Relaxed structures from a DFT study of Cr on Zr's site in ZrO2 (P21/c)

They can include metastable forms and reference structures, such as a clean host or a free molecule. Learned potentials proposed many of the starting structures, and made any amorphous part.

A periodic cell (CrO48Zr23, charge -2, atomic moments summing to 3.5 μB), relaxed in r2SCAN with forces of up to 0.15 eV/Å left:
72
Lattice="6.0144 -5.2253 -5.2696 6.0144 5.2253 -5.2696 3.4302 0 10.5104" pbc="T T T"
O 8.527 0.877 -7.073
Zr 10.297 -0.217 -6.817
Zr 7.34 2.434 -6.357
Zr 7.364 -2.873 -6.332
O 9.088 -1.727 -6.1
O 10.937 1.268 -5.389
O 6.245 3.971 -5.188
O 11.418 -1.266 -5.145
O 6.264 -1.24 -5.149
O 8.073 -3.434 -4.459
O 8.098 1.76 -4.444
Zr 9.769 -2.42 -4.188
Zr 9.834 2.862 -4.167
Zr 6.923 0.23 -3.746
Zr 12.064 0.214 -3.746
O 8.664 -0.839 -3.456
O 5.361 -3.914 -2.756
O 5.35 1.317 -2.767
O 10.488 1.357 -2.759
O 5.862 -1.362 -2.528
O 10.976 -1.333 -2.511
O 5.785 3.816 -2.484
O 7.726 -4.332 -1.766
O 2.549 0.862 -1.834
O 7.672 0.873 -1.814
O 12.811 0.871 -1.835
Zr 4.271 -0.237 -1.549
Zr 9.406 -0.216 -1.535
Zr 14.594 -0.191 -1.528
Zr 6.503 -2.867 -1.134
Zr 6.475 2.397 -1.109
O 3.088 -1.748 -0.828
O 8.232 -1.734 -0.822
O 8.225 3.483 -0.826
O 4.915 1.262 -0.13
O 10.068 1.274 -0.126
O 5.416 -1.265 0.099
O 10.553 -1.26 0.116
O 7.243 -3.48 0.826
O 7.25 1.741 0.815
O 12.394 1.743 0.804
Zr 8.985 -2.4 1.094
Zr 8.976 2.849 1.089
Zr 6.063 0.224 1.513
Zr 11.214 0.23 1.532
Cr 1.001 0.14 1.734
O 2.68 -0.87 1.817
O 7.799 -0.871 1.802
O 12.926 -0.874 1.794
O 7.791 4.353 1.809
O 9.676 -3.902 2.452
O 4.508 1.344 2.501
O 9.63 1.36 2.503
O 10.109 -1.351 2.741
O 5.01 -1.344 2.737
O 10.143 3.888 2.707
O 6.832 0.895 3.426
Zr 3.394 -0.218 3.712
Zr 8.551 -0.225 3.729
Zr 5.645 2.406 4.146
Zr 5.644 -2.832 4.153
O 7.334 -1.698 4.442
O 7.343 3.524 4.44
O 9.086 -3.832 4.981
O 4.083 1.28 5.127
O 9.207 1.279 5.124
O 4.536 -1.262 5.36
O 6.421 1.739 6.05
Zr 8.179 -2.46 6.345
Zr 8.157 2.885 6.343
Zr 5.245 0.219 6.759
O 6.959 -0.9 7.057
